| compound | symmetry | functional | volume [Å³ per atom] | expt. |
|---|---|---|---|---|
| MnKSi$_{2}$O$_{6}$ | C2/c | r2SCAN+U | 11.3 | - |
| 3R-Ta2CS2 | R-3m | r²SCAN | 16.6 | - |
| TlZr$_{2}$C | P6$_{3}$/mmc | r²SCAN | 18.6 | - |
| NiCu$_{6}$S$_{7}$ | P3m1 | r²SCAN | 16.9 | - |
| Mn$_{2}$CsAsS | Cmcm | r²SCAN | 25.8 | - |
| MnNaCl$_{3}$ | R$\bar{3}$ | PBE | 24.0 | volume = 23.36 Å³/atom (diffraction) |
| NaCdAuO2 | C2/m | r2SCAN+rVV10 | 14.2 | - |
| In$_{7}$MgCaSr | Pmm2 | r²SCAN | 28.0 | - |
| ZrIBr | R3m | r2SCAN+rVV10 | 27.9 | - |
| HgCu$_{2}$I$_{4}$ | I$\bar{4}$2m | r2SCAN+rVV10 | 32.2 | HgCu2I4 (P-42m): volume = 32.40 Å³/atom (diffraction) |
| InTeCl | Pnnm | r2SCAN+rVV10 | 31.9 | - |
| Pb$_{9}$Cs$_{4}$ | I4mm | PBE | 49.7 | - |
| Cu$_{4}$KAsSe | R3m | LDA | 16.8 | - |
| CsAgFe2Te4 | P2 | r2SCAN+rVV10 | 36.2 | - |
| CrF$_{3}$ | R$\bar{3}$ | r2SCAN+U | 13.1 | - |
| Sr2OIF | Cmme | r2SCAN+rVV10 | 24.2 | - |
| ZrCu$_{3}$LiSe$_{4}$ | P$\bar{4}$3m | PBE | 22.3 | - |
| CrMnK$_{3}$O$_{8}$ | R3m | r²SCAN | 15.6 | - |
| SnU$_{3}$O | Pm$\bar{3}$m | PBE | 20.6 | - |
| Fe$_{2}$BiAcO$_{6}$ | Cm | r²SCAN | 12.7 | - |
| Cu$_{2}$Li$_{4}$Te$_{3}$ | I4/mmm | PBE | 21.5 | - |
| CdPtGd | P$\bar{6}$2m | r²SCAN | 21.9 | - |
| Cd$_{2}$PdLa | Cmcm | PBE | 23.8 | - |
| Co$_{2}$NiSrO$_{6}$ | P$\bar{1}$ | r2SCAN+U | 11.8 | - |
| Ni3Bi2Se2 | C2/m | PBE | 19.9 | volume = 19.37 Å³/atom (diffraction) |
| SiF3 | C2/m | rev-vdW-DF2 | 16.7 | - |
| Ni$_{3}$Se$_{4}$O$_{10}$Cl$_{2}$ | C2/m | r²SCAN | 14.5 | - |
| SmMg2Cu2Sb3 | P3m1 | r²SCAN | 22.6 | - |
| Li3OsO4 | P21/c | r²SCAN | 8.7 | - |
| ZrCuCl$_{6}$ | C2 | r2SCAN+rVV10 | 25.0 | - |
| RbReF5 | P4/mmm | r2SCAN+rVV10 | 18.4 | - |
| Pt$_{3}$Hf$_{3}$Sb$_{4}$ | I$\bar{4}$3d | r²SCAN | 20.8 | - |